First-principles data

Within r²SCAN, Zr2Co [I4/mcm] is found to have a DOS within ~0.4 eV of EF of 1.023 states/eV per atom, a shear modulus (VRH average) of 25.17 GPa, a VRH-averaged elastic modulus E of 70.66 GPa, a single-crystal elastic constant C11 of 167.5 GPa, a single-crystal elastic constant C12 of 156.2 GPa and a single-crystal elastic constant C13 of 71.76 GPa.

Within HISS, K2CuNbSe4(010) [Fddd] (13.4 Å thin film) is found to have a conduction band minimum below the vacuum level of 3.03 eV.

The (100) surface of Sr2MnO3F [P4/nmm] (5.7 Å film) was studied in GGA-PBEsol (remark: not the ground state), where its total magnetic moment per atom equals 0.57 Bohr magnetons per atom.

Within HSE, Hg6ZnSe3Te4 [Cm] is found to have a calculated electronic gap between occupied and empty levels of 0.042 eV.

Within AM05, Br_Si in diamond cubic elemental silicon [Fd-3m] (1 of 54 replaced) (remark: doubtful: it includes the strain energy of another functional's geometry) is found to have a substitutional energy of 2.37 eV.

An isolated sheet of PtTeCl2 [P-1] (4 layers thick) was studied in N12-SX, where its ionization potential (IP) equals 7.28 eV.

Within GGA-PBEsol, Cs2SrGe2Se4 [C2/m] is found to have a mean atomic volume of 31.2 Å³/atom.

Fe_Rh^{0} in Fe7Rh [Im-3m] (supercell size: 32 atoms, chemical potential limit: Rh-rich) was studied in SevenNet-0 (machine-learned potential), where its formation energy equals 0.81 eV.

Li_i^{0} in indium monobromide [Cmcm] (calculated in a cell of 24 atoms) was studied in GGA-PBEsol, where its largest displacement of a host atom equals 0.364 Å.

CsRbNa4P2 [Pmm2] was studied in SevenNet-0 (machine-learned potential) (remark: doubtful: it relaxed to a cell whose proportions differ from the given one's by over 8%), where its mean atomic volume equals 32.1 Å³/atom.

Within HISS, the (100) surface of Ba6Au2Al [Fmmm] (11.4 Å film) is found to have a DOS within ~0.2 eV of EF of 0.798 states/eV per atom.

Within MACE-MPA-0 (machine-learned potential), Sn4Se5 [I4/m] is found to have a mean atomic volume of 27.9 Å³/atom.

V2Pt3(110) [I4/mmm] (5.7 Å thin film) was studied in HSEsol, where its calculated band-gap energy equals 0.00 eV.

PtCuAl4 [C2/m] was studied in PET-OMAD-S (machine-learned potential), where its bulk modulus B equals 107 GPa.

V_P^{0} (next to 3 Al and 1 Ga) in InGa2Al3P6 [P3m1] (supercell size: 48 atoms, reference: pure elements) was studied in r²SCAN+rVV10, where its formation energy equals 4.36 eV.

Within HSE, v_Sn^{0} in NaBaAgSnS4 [I-4] (calculated in a cell of 32 atoms) is found to have a calculated maximum gap around the Fermi energy of 1.106 eV, a calculated electronic gap between occupied and empty levels of 0.829 eV, a net spin magnetization integrated over the cell of 4 Bohr magnetons and a largest single-site spin moment (m_max) of 0.335 Bohr magnetons.

Within vdW-DF3-opt1, Ge substituting for Au in Nb3Au2 [I4/mmm] (1 in 10) is found to have a DOS within ~0.4 eV of EF of 0.603 states/eV per atom.

Within HLE17, K4Mg4As2BiSb [I4mm] (remark: doubtful) is found to have a hole effective mass mh* harmonically averaged over directions of 0.671 mₑ.

Te_I (next to 1 Li and 2 Sc) in LiScI4 [C2/m] (1 of 24 replaced) was studied in DSH (remark: doubtful), where its calculated maximum gap around the Fermi energy equals 2.132 eV.

FePt4(100) [I4/m] (12.2 Å thin film) was studied in r²SCAN, where its work function φ equals 5.15 eV.

Within MACE-MPA-0 (machine-learned potential), Y3Zn2Al3 [Cmcm] is found to have a lowest Γ-point phonon frequency excluding acoustic modes (imaginary reported as negative) of 50.09 1/cm.

CoRhNi2Cu3 [P21/m] was studied in PET-OMat-S (machine-learned potential), where its formation energy from the elements equals 0.04 eV per atom.

Within r²SCAN+SOC, Ge_Al in Ti3Cu4Al [Pmm2] (1 of 4 replaced) (remark: doubtful: it includes the strain energy of another functional's geometry) is found to have a substitutional energy of 0.14 eV.

Nb4V2Mo3 [P-3m1] was studied in r²SCAN, where its DOS within ~0.2 eV of EF equals 1.027 states/eV per atom.

SrIr5Zn7 [C2] was studied in HISS, where its DOS within ~0.4 eV of EF equals 0.331 states/eV per atom.

V_In^{0} (site 3 of 5) in In5Ga2P5As2 [Imm2] (supercell size: 28 atoms, reference: pure elements) was studied in PET-MAD-S 1.6 (machine-learned potential), where its formation energy equals 3.52 eV.

V_Mg^{0} in magnesium hafnate [R-3] (calculated in a cell of 70 atoms) was studied in r²SCAN, where its net spin magnetization integrated over the cell equals 2 Bohr magnetons and its largest single-site spin moment (m_max) equals 0.385 Bohr magnetons.

O_B (site 1 of 3) in yttrium tetraboride [P4/mbm] (1 of 32 replaced) was studied in HSE, where its DOS within ~0.4 eV of EF equals 0.118 states/eV per atom.

Within HSE, Mo_I (site 2 of 4) in NaAuI4O12 [P1] (1 of 8 replaced) is found to have a calculated maximum gap around the Fermi energy of 1.888 eV, a calculated electronic gap between occupied and empty levels of 1.888 eV, a net spin magnetization integrated over the cell of 1 Bohr magnetons and a largest single-site spin moment (m_max) of 0.548 Bohr magnetons. Measurements on undoped NaAuI4O12 (P1) find a band gap of 2.6 eV.

Ni_Pd (4-fold site) in BaPd2P2 [Cmme] (1 of 12 replaced) was studied in PET-OMat-S (machine-learned potential), where its substitutional energy equals 0.35 eV.

Ta2NiSi2 [C2/m] was studied in MACE-MPA-0 (machine-learned potential), where its mean atomic volume equals 14.0 Å³/atom.

Within PET-OMat-S (machine-learned potential), IrNi4(101) [I4/m] (9.0 Å thin film) is found to have a γ_surf of 2.42 J/m².